| Formula | Symmetry | Case | Functional | Average volume per atom [A^3/atom] | measured |
|---|---|---|---|---|---|
| BaTi2O5 (barium dititanate) | #62 | under uniaxial strain of -0.8% in the [010] direction | DFT-PBEsol | 13.5 | unstrained BaTi2O5 (C2): volume = 12.70 Å³/atom (293 K, diffraction) |
| Rb2TiCl5 | P4/mmm | - | DFT-PBEsol | 29.8 | - |